{"compound": "beta-quartz SiO2", "system": "uniaxial [0001] strain of +1%", "method": "non-SCC DFTB (tight binding)", "E(ε) − E(0) [meV/atom]": 0.398, "uniaxial tensile stress (negative in compression) [GPa]": 0.993}
{"compound": "NbTiSi4", "space_group": "F222", "method": "PET-OMat-S (machine-learned potential)", "volume [Å^3/atom]": 14.5}
{"compound": "Cs2Bi2Cr2O7", "space_group": "C2/m", "method": "DFT-r2SCAN", "magnetic moment per atom [Bohr magnetons per atom]": 0.00}
{"compound": "GaP", "method": "MACE-MPA-0 (machine-learned potential)", "volume [Å^3/atom]": 20.9, "expt.": "volume 20.24 Å³/atom (diffraction)"}
{"compound": "In3Al2GaSe4Te2", "system": "freestanding sheet, uniaxial Δa/a0 = +3% at fixed transverse dimensions, with a the shortest lattice vector", "method": "PBE+D4", "ionization potential (IP) [eV]": 5.70}
{"compound": "BaCa2MnAs3", "space_group": "Pnma", "method": "DFT-PBE", "volume [Å^3/atom]": 27.9}
{"compound": "ZrN", "space_group": "P63/mmc", "system": "-0.5% uniaxial strain along [0001]", "method": "DFT-PBEsol", "volume [Å^3/atom]": 11.7, "expt.": "unstrained ZrN (Fm-3m): volume 11.99 Å³/atom (diffraction)"}
{"compound": "Bi2Te2S", "space_group": "R-3m", "system": "(0001) plane strained biaxially by +1.2%", "method": "PBE+D3(BJ)", "lowest optical phonon frequency at Γ (imaginary shown as negative) [1/cm]": 40.62}
{"compound": "Sr2BiNbO6", "space_group": "I4/m", "method": "mBJ", "calculated band-gap energy [eV]": 2.67}
{"compound": "WMoSi4", "space_group": "Cmmm", "method": "DFT-PBE", "ΔHf [eV per atom]": -0.42}
{"compound": "RbAsF6", "space_group": "R-3", "method": "DFT-PBEsol", "ΔHf [eV per atom]": -2.47}
{"compound": "wurtzite LaN", "method": "DFT-PBEsol", "K0 [GPa]": 92, "expt.": "LaN (Fm-3m): bulk modulus 135.5 GPa (powder, high-pressure XRD)"}
{"compound": "body-centered cubic Mg", "method": "DFT-PBE", "density ρ [g/cm³]": 1.771, "nearest-neighbor distance averaged over all atoms [Å]": 3.093, "a [Å]": 3.572, "average nearest-neighbor distance at the 8-coordinate Mg site [Å]": 3.093, "expt.": "Mg (hcp, P63/mmc): density 1.7 g/cm³ (293 K)"}
{"compound": "Ba2ZrPbO6", "space_group": "P4/mmm", "method": "DFT-PBEsol", "volume [Å^3/atom]": 15.2}
{"compound": "Ga4GeSe8", "space_group": "C2/m", "method": "HSE06@PBE", "calculated band-gap energy [eV]": 0.67}
{"compound": "VMoH", "space_group": "Cm", "method": "PET-OMat-S (machine-learned potential)", "lowest optical phonon frequency at Γ (imaginary shown as negative) [1/cm]": 174.9}